Calculated properties

Calculations on an atomically thin sheet of MoSnSe$_{4}$ with DFT (LDA) yield a calculated energy gap of 0.0 eV.
Calculations on ZrHfSr$_{2}$O$_{6}$ (Pmna, #53) with DFT-PBE (remark: doubtful: it includes the strain energy of another functional's geometry) yield a formation energy per atom of -3.4 eV/atom.
With HSE06@PBE, we obtain for LuLaF$_{6}$ (P2/m, #10) (+0.8% [010] uniaxial strain) (remark: doubtful: the result may have an error that comes from the set-up or the analysis) a calculated energy gap of 11.1 eV.
With DFT (LDA), we obtain for Pb$_{2}$STe (P3m1, #156) (remark: without LO-TO splitting) a highest optical phonon frequency at Γ of 191 cm-1.
With PBE+D3(BJ), we obtain for Ga$_{2}$SeS (P$\bar{6}$m2, #187) an average nearest-neighbor distance of 2.406 Å, a unit cell dimension a of 3.680 Å, a c lattice constant of 15.67 Å and an avg. NN distance at the Ga site (4 neighbors) of 2.418 Å.
With optB88-vdW, we obtain for MgCd2ZnS4 (Cm) (remark: doubtful: it includes the strain energy of another functional's geometry) a formation energy per atom of -1.0 eV/atom.
With DFT-PBEsol, we obtain for PdAg$_{2}$GeO$_{4}$ (I$\bar{4}$m2, #119) a V/N of 12 A^3/atom.
With vdW-DF-cx, we obtain for WSeO$_{6}$ (P4/mmm, #123) (P = 3 GPa) a V/N of 12 A^3/atom.
With optB88-vdW, we obtain for HfZrN2 (C2/m) (+3% uniaxial strain along [100], other dimensions held) a density of states within about 0.4 eV of the Fermi energy of 0.325 states/eV per atom.
With hybrid DFT (HSE06), we obtain for ScCsRb$_{2}$F$_{6}$ (I4/m, #87) a calculated energy gap of 8.1 eV.
Calculations on SnZrSr$_{2}$O$_{6}$ (I4/m, #87) (lattice parameters set to Ba$_{2}$ZrSnO$_{6}$ values) with DFT-PBE yield an average electron effective mass of 0.48 m₀.
Calculations on SnSi$_{5}$ (Imm2, #44) (under biaxial strain of -1% in the (001) plane) with GFN1-xTB (tight binding) yield a V/N of 23 A^3/atom.
Calculations on Ni$_{2}$MnMo (Pmmm, #47) with MACE-MPA-0 (machine-learned potential) (remark: not the ground state) yield a V/N of 12 A^3/atom.
Calculations on Bi$_{2}$Sb$_{2}$Se$_{3}$Te$_{3}$ (R3m, #160) (+2% [11$\bar{2}$0] uniaxial strain) with PBE+D3(BJ) yield a strain energy of 2.064 meV/atom and a uniaxial tensile stress (negative in compression) of 1.105 GPa.
With DFT-PBEsol, we obtain for a sheet of SnGeHf2O6 (+0.5% biaxial strain in its plane) (remark: doubtful) an electron affinity (EA) of 2.8 eV.
Calculations on MoSiC$_{2}$ (P$\bar{4}$m2, #115) with RPBE yield a softest optical mode frequency at q = 0 (negative if unstable) of 204.2 cm-1.
Calculations on AlCuNi (I4mm, #107) (under biaxial strain of -2% in the (100) plane) with DFT-PBEsol yield a V/N of 12 A^3/atom.
With DFT-PBEsol, we obtain for L12 Co$_{3}$Ti (Pm$\bar{3}$m, #221) a Fermi velocity averaged over the Fermi surface of 2.291 10⁵ m/s and a maximum atom-resolved spin moment of 0.987 μ_B.
With DFT-PBEsol, we obtain for BiLi (P4/mmm, #123) (P = 1 GPa) a ΔV/V$_{0}$ of -2.478 %.
With DFT-PBEsol, we obtain for ZnMg$_{2}$O$_{3}$ (P$\bar{3}$m1, #164) (under biaxial strain of +0.75% in the (0001) plane) a V/N of 10 A^3/atom.
As measured, CdGa2O4 (spinel, Fd-3m) has a density of 6.62 g/cm³ (X-ray density). Calculations on cadmium gallate (CdGa$_{2}$O$_{4}$) (R3m, #160) with DFT-PBEsol yield a unit cell dimension a of 5.958 Å, a c lattice constant of 16.30 Å, a ρ$_{calc}$ of 6.279 g/cm³ and an average nearest-neighbor distance of 1.961 Å.
Calculations on Nb$_{2}$ZrBa$_{3}$O$_{9}$ (P4/mmm, #123) with DFT-PBE yield a calculated energy gap of 0.0 eV.
With DFT-PBE, we obtain for Ga$_{3}$AlP$_{3}$N (R3m, #160) a formation energy per atom of -0.4 eV/atom.
Calculations on Al$_{2}$CuIrRu$_{2}$ (P4/mmm, #123) with SevenNet-0 (machine-learned potential) yield a softest optical mode frequency at q = 0 (negative if unstable) of 69.56 cm-1.
Measurements on Ag3Sb (Pmmn) find a volume of 19.03 Å³/atom (diffraction). Calculations on Ag$_{3}$Sb (Pmmn, #59) with DFT-PBEsol yield a V/N of 19 A^3/atom.
With DFT-PBE, we obtain for Sr5Rh12Co2C10 (Fmmm) a formation energy per atom of 0.1 eV/atom.
With DFT-PBE, we obtain for TiWO5 (Pmn21) (+0.5% biaxial strain in the (010) plane) a strain energy of 0.759 meV/atom and an average in-plane normal stress (+ tensile, − compressive) of 1.791 GPa.
Calculations on TaNb4C5 (P-6m2) with DFT-PBE yield a density of states within about 0.2 eV of the Fermi energy of 0.818 states/eV per atom.
Experiment gives unstrained AlPO4 (I-4) a = 4.85, c = 6.6 Å (diffraction). Experiment gives unstrained AlPO4 (phase not stated) a density of 2.59 g/cm³ (288 to 298 K). With DFT (r2SCAN), we obtain for aluminum phosphate (AlPO$_{4}$) (I$\bar{4}$, #82) (under biaxial strain of +2% in the (001) plane) a unit cell dimension a of 5.097 Å, a c lattice constant of 7.323 Å, a ρ$_{calc}$ of 2.129 g/cm³, an average nearest-neighbor distance of 1.562 Å, a minimum first-shell distance around O of 1.527 Å and a longest center-to-vertex distance in the O coordination polyhedron of 1.527 Å.
As measured, unstrained Cu3BiS3 (wittichenite, P212121) has a density of 6.19 g/cm³. With DFT-PBEsol, we obtain for Cu$_{3}$BiS$_{3}$ (R$\bar{3}$, #148) (under biaxial strain of +1.6% in the (0001) plane) a unit cell dimension a of 6.777 Å, a c lattice constant of 19.41 Å, a ρ$_{calc}$ of 6.399 g/cm³, an average nearest-neighbor distance of 2.403 Å, a minimum first-shell distance around Bi of 2.842 Å and a longest center-to-vertex distance in the Bi coordination polyhedron of 2.843 Å.
Experimentally, CdS (P63mc) has a volume of 25.12 Å³/atom (diffraction). With PET-OMAD-S+D3(BJ) (machine-learned potential), we obtain for hexagonal cadmium sulfide a V/N of 24 A^3/atom.
Calculations on dreyerite (bismuth vanadate) (P = 3 GPa) with hybrid DFT (HSE06) yield a calculated energy gap of 3.5 eV.